Simulation summary

Crystal & Space group & Method & Remark & Result & experimental value \\
\hline
SnAuLa & P6_3mc & r²SCAN & - & mean atomic volume 27.4 Å^3/atom & - \\
PdPbCl6 & R-3m & r2SCAN+rVV10 & - & mass per unit volume 4.24 g/cm³; energy above the convex hull of competing phases 67 meV per atom; E_coh 2.80 eV atom⁻¹ & - \\
Mn3Se2S & P-62m & r2SCAN+rVV10 & - & mass per unit volume 5.30 g/cm³; energy above the convex hull of competing phases 8 meV per atom; E_coh 4.12 eV atom⁻¹ & - \\
defect chalcopyrite Hg2GeSe4 & - & PBE & - & calculated minimum direct band gap 0.41 eV & band gap = 1.17 eV (powder, UV-vis diffuse reflectance) \\
Nb6InS8 & P-6 & r²SCAN & - & mean atomic volume 18.4 Å^3/atom & - \\
Al17Mo4S32 & R3m & r²SCAN & - & enthalpy of formation -1.18 eV atom⁻¹ & - \\
PdK2I6 & I4/mmm & HSE06 & - & calculated minimum direct band gap 1.01 eV & - \\
HgPbF4 & I4_1/amd & r2SCAN+rVV10 & without LO-TO splitting & maximum zone-center phonon frequency (no LO-TO splitting) 354 cm-1 & - \\
LiCl & P63mc & r²SCAN & - & magnetization M 0.00 μB/atom & - \\
Rb2NaInF6 & C2/c & r²SCAN & - & magnetization M 0.00 μB/atom & - \\
MoTi2FeO7 & P-1 & r2SCAN+U & - & enthalpy of formation -2.58 eV atom⁻¹ & - \\
LiPO3 & C222_1 & HSE06 & - & enthalpy of formation -2.36 eV atom⁻¹ & LiPO3 (monoclinic, P2/c): formation enthalpy = -1254.8 kJ/mol (298 K) \\